rev-vdW-DF2 gives Cd8S2Se5Te in Pm a mean atomic volume of 23 A^3/atom.
DFT-LDA gives hexagonal La2Mn2I in P-6m2, #187 a mean atomic volume of 24 A^3/atom.
PET-OMAD-S (machine-learned potential) gives trigonal Ge2Si in P3m1, #156 (uniaxial strain ε = +2% along [11-20]) a mean atomic volume of 22 A^3/atom.
GGA-PBE gives orthorhombic MgSc2V2Cd in Cmmm, #65 a mean atomic volume of 19 A^3/atom.
revPBE+D3(BJ) gives GaBNP in P-6m2 (+0.8% uniaxial strain along [11-20]) a mean atomic volume of 14 A^3/atom.
rev-vdW-DF2 gives hexagonal GST-147 in P-3m1, #164 (+3% isotropic strain within the (0001) plane) a mean atomic volume of 32 A^3/atom.
PET-MAD-S 1.6 (machine-learned potential) gives luzonite-type InGa3As4 a mean atomic volume of 24 A^3/atom.
rev-vdW-DF2 gives CdI2-type palladium ditelluride a mean atomic volume of 25 A^3/atom. Experimentally, it has a volume of 23.90 Å³/atom (113 K, diffraction).
PET-OMat-S+D3(BJ) (machine-learned potential) gives trigonal Zn2Cl3Br in P3m1, #156 a mean atomic volume of 22 A^3/atom.
PET-OMat-S (machine-learned potential) predicts that monoclinic disodium hydrogen phosphate in P2_1, #4 (uniaxial strain ε = +1% along [010]) has a mean atomic volume of 12 A^3/atom.
GGA-PBE gives orthorhombic W3MnB2C in Cmcm, #63 a mean atomic volume of 10 A^3/atom.
SevenNet-0 (machine-learned potential) gives monoclinic niobium diphosphide in C2/m, #12 (remark: doubtful: it relaxed to a cell whose proportions differ from the given one's by over 8%) a mean atomic volume of 16 A^3/atom.